Q: What does N12-SX give for HfMoS3Te (space group P3m1)?
A: The density of states within about 0.2 eV of the Fermi level is 0.329 states/eV per atom.

Task: estimate the PBEsol+DMFT result for GeTiO4 (space group C222_1).
Answer: theoretical band gap 6.0 eV

Q: What does DFT-PBEsol give for YZrB4 (space group P6/mmm) (1 + 1 superlattice)?
A: The volume is 11 Å³ per atom.

Task: estimate the PBEsol+DMFT result for Ta2NbAsP2 (space group Amm2).
Answer: theoretical band gap 0.0 eV

Task: estimate the DFT-PBEsol result for Sc2Co4BCSi2 (space group Amm2) (remark: without LO-TO splitting).
Answer: highest zone-center phonon 565 cm⁻¹

Measurements on LaCuSb2 (P4/nmm) find a band gap of 0 eV (a metal, no gap).
Q: What does BEEF-vdW give for LaCuSb2 (space group P4/nmm)?
A: The theoretical band gap is 0.0 eV.

Q: What does PET-OMat-S (machine-learned potential) give for Ti2TaMo3 (space group P4mm)?
A: The formation energy is -0.1 eV per atom.

Task: estimate the DFT-HSE06 result for Li3Nb3Fe2OsSn3 (space group Imm2).
Answer: formation energy -0.1 eV per atom

Task: estimate the DFT-PBEsol result for strontium hafnium selenide (SrHfSe3) (space group P-1).
Answer: elastic Debye temperature 185.2 K

Task: estimate the SCAN result for MnBiSbO6 (space group P312).
Answer: magnetic moment 0.6 μB per atom

Task: estimate the DFT-HSE06 result for Y6BiO12 (space group R-3) (-0.8% uniaxial strain along [0001]).
Answer: theoretical band gap 0.0 eV

Q: What does vdW-DF2 give for CsRb5Cl2Br4 (space group C2/m)?
A: The volume is 42 Å³ per atom.

Q: What does DFT-r2SCAN give for Sc3Ru2Ga (space group P4/mmm)?
A: The resistivity times mean free path, ρλ (along c) is 17.98 10⁻¹⁶ Ω m².

Task: estimate the DFT-PBEsol result for RbYO2 (space group P6_3/mmc).
Answer: elastic constant C33 154.1 GPa, elastic constant C44 30.01 GPa, Poisson's ratio (Hill average) 0.263, longitudinal speed of sound in a polycrystal 5.444 km/s, transverse speed of sound in a polycrystal 3.086 km/s and elastic Debye temperature 400.2 K

Task: estimate the PET-MAD-S 1.6 (machine-learned potential) result for In2PBi (space group R3m).
Answer: volume 32 Å³ per atom

Task: estimate the DFT-HSE06 result for Ba2RhVO6 (space group Fm-3m) (remark: doubtful).
Answer: electron effective mass 0.33 electron masses